{"formula": "cinnabar-type HgSe", "sg": "P3221", "case": "Cl_Se, 1 in 12", "xc": "HSE06+D3(BJ)", "calculated widest band gap in the vicinity of the Fermi level [eV]": 0.936, "calculated HOMO-LUMO gap [eV]": 0.000, "lab value": "undoped HgSe (F-43m): band gap 0.0 eV (zero-gap material)"}
{"formula": "Cd2HgMgS4", "sg": "Pm", "case": "Ag_Mg, 1 in 4", "xc": "HSE06", "calculated widest band gap in the vicinity of the Fermi level [eV]": 1.788, "calculated HOMO-LUMO gap [eV]": 0.000}
{"formula": "Cl10K4ORu2", "sg": "I4/mmm", "xc": "HSE06", "remark": "doubtful: the cells may be in different spin or electronic states, so their differences needn't come from the stated change", "calculated widest band gap in the vicinity of the Fermi level [eV]": 1.637, "calculated HOMO-LUMO gap [eV]": 1.585}
{"formula": "AgBC4N4", "sg": "P-43m", "xc": "HSEsol", "calculated widest band gap in the vicinity of the Fermi level [eV]": 5.981, "calculated HOMO-LUMO gap [eV]": 5.981}
{"formula": "N2Si", "sg": "Pa-3", "case": "Rh_Si, 1 in 16", "xc": "LDA", "calculated widest band gap in the vicinity of the Fermi level [eV]": 3.591, "calculated HOMO-LUMO gap [eV]": 0.074}
{"formula": "alpha-OsP4", "sg": "P21/c", "xc": "TM", "calculated widest band gap in the vicinity of the Fermi level [eV]": 0.650, "calculated HOMO-LUMO gap [eV]": 0.650, "lab value": "band gap 0.4 eV (r, CdP4 type, powder, 300 to 500 K, thermal gap, twice the resistivity activation energy, resistivity vs temperature)"}
{"formula": "anticotunnite Li2O", "case": "Fe_Li (3-fold site), 1 in 16", "xc": "HSE06", "remark": "doubtful", "calculated widest band gap in the vicinity of the Fermi level [eV]": 2.792, "lab value": "undoped Li2O (Fm-3m): band gap 8.0 eV"}
{"formula": "Cd3HgMg2Te6", "sg": "P3m1", "xc": "r2SCAN+D3(BJ)-ATM", "calculated widest band gap in the vicinity of the Fermi level [eV]": 0.929, "calculated HOMO-LUMO gap [eV]": 0.929}
{"formula": "Br3Mo", "sg": "Pmmn", "case": "I_Br (site 1 of 4), 1 in 24", "xc": "r²SCAN", "calculated widest band gap in the vicinity of the Fermi level [eV]": 1.869, "calculated HOMO-LUMO gap [eV]": 1.869}
{"formula": "HINa2S", "sg": "P21/m", "xc": "GAM", "calculated widest band gap in the vicinity of the Fermi level [eV]": 3.306, "calculated HOMO-LUMO gap [eV]": 3.306}
{"formula": "AlMnPtTi", "sg": "F-43m", "case": "Ir_Pt, 1 in 8", "xc": "PBEsol", "calculated widest band gap in the vicinity of the Fermi level [eV]": 0.220}
{"formula": "rhombohedral double perovskite Ba2BiO6Ta", "xc": "B3PW91", "calculated widest band gap in the vicinity of the Fermi level [eV]": 3.990, "calculated HOMO-LUMO gap [eV]": 3.990, "lab value": "Ba2BiO6Ta (R-3): band gap 3.2 eV (film, 40 nm, optical absorption)"}